First-principles data

With HSE06 hybrid DFT, we obtain for PNb2VO10 [Pm, #6] a calculated bandgap energy of 2.2 eV.
With HSE06 hybrid DFT, we obtain for NaSnP [P63mc] (+1% biaxial strain in the (10-10) plane) a calculated bandgap energy of 1.0 eV. When unstrained NaSnP (P63mc) is measured, the band gap is 0.95 eV (powder, diffuse reflectance).
With DFT (PBE), we obtain for Ti2MoWCN [Imm2, #44] (+1.5% (001) biaxial strain, out-of-plane dimension fixed) a calculated bandgap energy of 0.0 eV.
Calculations on Al4SbPAs2 [Pm] with r2SCAN meta-GGA yield a calculated bandgap energy of 0.9 eV.
With HSE06@PBE, we obtain for zinc telluride [P6_422, #181] a calculated bandgap energy of 1.3 eV. Measurements on ZnTe (F-43m) find a band gap of 2.2 eV (approximate).
With HSE06@PBE, we obtain for ZnInGaTe4 [C2, #5] (-1.5% (001) biaxial strain) a calculated bandgap energy of 1.6 eV.
Calculations on Y2Al3BN6 [P3m1] (on the lattice of Sc2Al3BN6) with HSE06 hybrid DFT yield a calculated bandgap energy of 2.7 eV.
With DFT (PBE), we obtain for tantala [Pmm2, #25] (external pressure of 20 GPa) a calculated bandgap energy of 2.3 eV. Experiment gives Ta2O5 (phase not stated) a band gap of 4.0 eV (n-type).
With HSE06@PBE, we obtain for tetragonal potassium niobate (uniaxial strain ∥ [100]: +1%) a calculated bandgap energy of 3.5 eV.
With PBE+D3, we obtain for ZnSiN2 [R3m] (at 10 GPa) a calculated bandgap energy of 1.0 eV.
Calculations on c-Zr3N4 [I-43d] with HSE06@PBE yield a calculated bandgap energy of 1.9 eV. In the lab, it shows a band gap of 1.6 eV (cubic Th3P4 type, direct; spectroscopy combined with theory, soft X-ray spectroscopy).
Calculations on LiTiO2 [R3m, #160] with DFT (PBEsol) yield a calculated bandgap energy of 0.0 eV.
With DFT (PBEsol), we obtain for ordered Ge0.5Si0.5O2 [P-42_1m, #113] a calculated bandgap energy of 2.8 eV.
Calculations on InGaAlP3 [P3m1] (-1% biaxial strain in the (0001) plane) with GW (G0W0 from PBE) yield a calculated bandgap energy of 1.8 eV.
With DFT (PBEsol), we obtain for Si6Ge3CSn2 [P1, #1] (+1% (010) biaxial strain) a calculated bandgap energy of 0.0 eV.
With DFT (PBE), we obtain for W6Ir5Pt [Pmm2, #25] a calculated bandgap energy of 0.0 eV.